First-principles data

- Au2HgSn (P-6m2, no. 187), at 1 GPa: MACE-MPA-0 (machine-learned potential) volume 23.6 Å³/atom
- AgCrSeTe (R3m, no. 160): DFT (PBEsol) magnetic moment 0.75 μB/atom
- ordered TiSi0.5Ge1.5 (C222, no. 21), -2% biaxial strain in the (001) plane: DFT (PBEsol) calculated band gap 0.00 eV
- Na2MoO4 (Fd-3m), +1% biaxial strain in the (001) plane: BLYP volume 14.6 Å³/atom [measured: unstrained Na2MoO4 (Fd-3m): volume = 13.50 Å³/atom (298 K, diffraction)]